DFT results

Compound, Symmetry, System, experiment, Method, Remark, Result
AgCo₃, Pmmm, -, -, PBEsol, -, energy of formation 0.28 eV/atom
InGa2AlO6, Cm, +1% biaxial strain in the (010) plane, -, PBE, -, "energy relative to the unstrained cell 1.854 meV/atom; mean in-plane stress, positive in tension 2.807 GPa"
Zn₃CdTe₄, Cm, -1.5% biaxial strain in the (001) plane, -, WC, -, "hole mass (harmonic mean over directions) 0.186 m_e; energy relative to the unstrained cell 2.812 meV/atom; mean in-plane stress, positive in tension -1.021 GPa"
K₃Cl₂I, P6̄m2, at 8 GPa, -, r2SCAN, -, mean electron mass 0.45 m_e
CdPbTe₂, P3m1, -, -, PET-OMAD-S (machine-learned potential), -, elastic constant C11 38.12 GPa; elastic constant C12 21.20 GPa; elastic constant C13 22.64 GPa; elastic constant C33 43.08 GPa; elastic constant C44 -13.48 GPa
NbTi₂C₂N, I4mm, -, -, PET-OMat-S (machine-learned potential), -, volume 10.5 Å³/atom
MoSSe, -, "freestanding sheet, +2% biaxial strain in its plane", -, GFN1-xTB (tight binding), without LO-TO splitting, top optical phonon 367 cm-1
TiZrPb₂O₆, Cm, -, -, MACE-MPA-0+D3(BJ) (machine-learned potential), without LO-TO splitting, top optical phonon 710 cm-1
CuLiCl₂, R3̄m, -, -, r2SCAN, -, energy of formation -1.23 eV/atom
GaAuO₂, P4mm, -, -, WC, -, calculated band gap 0.00 eV
AlB₂N₃, Cmc2₁, at 8 GPa, -, r2SCAN, -, volume 7.0 Å³/atom
orthorhombic perovskite TiBaO₃, -, -, TiBaO3 (P4mm): band gap 3.3 eV (n-type), GW (G0W0 from LDA), -, calculated band gap 3.94 eV
Hf3TiAlSi3, Pm, -, -, PBEsol, -, energy of formation -0.75 eV/atom
InGaN₂, P4/mmm, on the lattice of GaScN2, -, PBE+SOC, doubtful, density of states within about 0.2 eV of the Fermi level 0.090 states/eV per atom
GaLiS₂, P3m1, -, -, PBEsol, -, energy of formation -0.91 eV/atom
Al₄TeSeS₂, -, freestanding sheet, -, HSE06@PBE, doubtful, electron affinity 3.71 eV
Zn₃MgO₄, Pmm2, +1.6% uniaxial strain along [100], -, PBE, -, lattice constant a 3.326 Å; lattice constant b 6.545 Å; lattice constant c 4.536 Å; density 4.784 g/cm³; mean distance to the nearest neighbour 1.996 Å; shortest distance from Zn to its first shell of neighbours 1.998 Å
GaN, Fm3̄m, on the lattice of ScN, -, LDA, doubtful, density of states within about 0.2 eV of the Fermi level 0.092 states/eV per atom
Bi₂Re₃S₃, P6̄2m, -, -, r2SCAN, -, density of states within about 0.2 eV of the Fermi level 0.787 states/eV per atom
Al₅Cu₆, C2/c, +2% biaxial strain in the (001) plane, -, EAM (force field), -, volume 14.6 Å³/atom
BaSrTi2O6, P4/mmm, -0.5% uniaxial strain along [001], -, rigid-ion Morse (force field), -, volume 12.4 Å³/atom
Ni₂CoIrSi₄, Pm, -1.5% biaxial strain in the (001) plane, -, PBE, -, volume 12.6 Å³/atom
AlMnO₃, P1̄, +2.4% biaxial strain in the (001) plane, -, PBE, -, calculated band gap 1.31 eV
YSbTeSe, R3m, -, -, SevenNet-l3i5 (machine-learned potential), -, energy of formation -0.75 eV/atom
TaNbSi₂, Pmm2, at 2.5 GPa, -, r2SCAN, -, density of states within about 0.4 eV of the Fermi level 0.432 states/eV per atom
Pt2Pd4GeSi2, Amm2, -1.6% uniaxial strain along [001], -, PBE, -, volume 15.0 Å³/atom
Ti₃PbSr₂O₉, P4/mmm, at 16 GPa, -, r2SCAN, -, hole mass (harmonic mean over directions) 0.972 m_e
GaAlBaO₃H₂, P6̄2c, on the lattice of BaAlGaO3F2, -, PBE0@PBE, -, calculated band gap 4.60 eV
Sn₂Pb₃S₂Se₃, R3m, -, -, PBEsol, -, volume 26.4 Å³/atom
zinc-blende ZnS, F-43m, -1% biaxial strain in the (111) plane, unstrained ZnS (F-43m): volume 20.51 Å³/atom (diffraction), MS2, -, volume 19.3 Å³/atom
Ruddlesden–Popper NiK₂F₄, -, -, "ordered moment 2 μB (NiK2F4 type, for Ni)", LAK, -, largest spin moment on one atom 1.732 μB
CoMnF₂Cl₂, Cmmm, -, -, PBEsol, without LO-TO splitting, top optical phonon 392 cm-1